Simulation summary

Calculations on NaMgSiTeSe2 (space group C2/m) with HSE06 yield a calculated direct band gap of 3.27 eV and a calculated fundamental gap including spin–orbit effects of 2.99 eV.
Calculations on Nd₂SeS₂ (space group No. 62) with HSE06 (remark: 4f levels left out) yield a calculated direct band gap of 1.16 eV and a calculated fundamental gap including spin–orbit effects of 1.11 eV.
Calculations on GdCuO₂ (space group No. 166) with HSE06 yield a calculated direct band gap of 3.99 eV and a calculated fundamental gap including spin–orbit effects of 3.85 eV.
With r2SCAN, we obtain for Zn₂TiGeN₄ (space group No. 82) a calculated direct band gap of 3.16 eV.
Calculations on Cs2CoO2 (space group I4/mmm) with HSE06 yield a calculated direct band gap of 3.33 eV.
With HSE06, we obtain for Sr3SiO5 (space group I4/mcm) a calculated direct band gap of 5.59 eV.
In experiments on GaTe (C2/m), the band gap is 1.66 eV (monoclinic layered, photoluminescence), the band gap is 1.65 eV (room-temperature photoluminescence peak) and the density is 5.44 g/cm³ (monoclinic). With HSE06, we obtain for m-GaTe a calculated direct band gap of 2.00 eV, a calculated fundamental gap including spin–orbit effects of 1.90 eV, a density of 4.89 g/cc and a ΔE vs. competing phases of -99 meV atom⁻¹.
Calculations on Ba₂BeSiO₂N₂ (space group No. 5) with HSE06 yield a calculated direct band gap of 4.28 eV.
With HSE06, we obtain for SrSc₂S₄ (space group No. 63) a calculated direct band gap of 2.22 eV and a calculated fundamental gap including spin–orbit effects of 1.77 eV.
Calculations on CaYbS₂ (space group No. 166) with HSE06 yield a calculated direct band gap of 1.29 eV.
With HSE06, we obtain for Ga₂(CN₂)₃ (space group No. 167) a calculated direct band gap of 3.09 eV and a calculated fundamental gap including spin–orbit effects of 3.06 eV.
Calculations on Rb2HfO2(O2) (space group C2/c) with HSE06 yield a calculated direct band gap of 5.47 eV and a calculated fundamental gap including spin–orbit effects of 5.41 eV.
With HSE06, we obtain for NaSr₃SbO₆ (space group No. 15) a calculated direct band gap of 4.50 eV.
With HSE06, we obtain for Cu₅Ga₃Te₆I₂ (space group No. 217) a calculated direct band gap of 1.51 eV.
With HSE06, we obtain for GdMgBO4 (space group Pnma) a calculated direct band gap of 6.63 eV.
With HSE06, we obtain for LiAuF₆ (space group No. 148) a calculated direct band gap of 4.31 eV and a calculated fundamental gap including spin–orbit effects of 4.28 eV.
With r2SCAN+rVV10, we obtain for HgBeO₂ (space group No. 119) a calculated direct band gap of 1.49 eV.
As measured, GeSe (Pnma) has a smallest direct gap of 1.15 eV (single crystal, room-temperature absorption). Calculations on rhombohedral GeSe (space group No. 160) with HSE06 yield a calculated direct band gap of 0.75 eV.
Calculations on PtTh₂N₂ (space group No. 164) with HSE06 yield a calculated direct band gap of 1.15 eV and a calculated fundamental gap including spin–orbit effects of 0.91 eV.
Calculations on C-type Pr₂O₃ with HSE06 (remark: 4f levels left out) yield a calculated direct band gap of 5.08 eV.
As measured, CuBS2 (I-42d) has an optical gap of 3.61 eV (at an unstated temperature, by diffuse reflectance, on a powder). With HSE06, we obtain for CuBS₂ (space group No. 14) a calculated direct band gap of 1.83 eV.
With HSE06, we obtain for NaLa₃GeS₃ (space group No. 214) a calculated direct band gap of 0.39 eV and a calculated fundamental gap including spin–orbit effects of 0.15 eV.
With HSEsol, we obtain for AgZn₂AlTe₄ (space group No. 121) a calculated direct band gap of 2.03 eV, a calculated fundamental gap including spin–orbit effects of 1.77 eV, a density of 5.58 g/cc and a ΔE vs. competing phases of 4 meV atom⁻¹.
Calculations on BiTa₇O₁₉ (space group No. 188) with HSE06 yield a calculated direct band gap of 4.52 eV.